| Compound | Space group | Method | Incompressibility [GPa] | observed |
|---|---|---|---|---|
| MoOBr2 | P42/mcm | r2SCAN+U+rVV10 | 38 | - |
| chromium(II) sulfide | P21/c | r2SCAN | 75 | - |
| Cd2 Cl1 P1 | P-4m2 | r2SCAN+rVV10 | 41 | - |
| orthorhombic-I hafnium oxide | Pbca | r2SCAN | 240 | bulk modulus 220 GPa (at room temperature, by x-ray diffraction under pressure) |
| cuprous ferrite | I41/amd | r2SCAN+U | 173 | CuFeO2 (R-3m): bulk modulus 148 GPa (powder, high-pressure X-ray diffraction) |
| YFeInO4 | Cm | r2SCAN+U | 147 | - |
| Cs2BaI4 | C2 | r2SCAN | 12 | - |
| Ba1 La2 Mo1 O6 | P21 | r2SCAN | 138 | - |
| Fe4 Ga2 Ir1 Mn1 | Pmm2 | r2SCAN | 155 | - |
| Ni2 O6 Sr3 | R-3c | r2SCAN | 129 | - |
| LaYAl2O6 | Imm2 | r2SCAN | 202 | - |
| K4Cr4Te7Se | R3m | r2SCAN+rVV10 | 41 | - |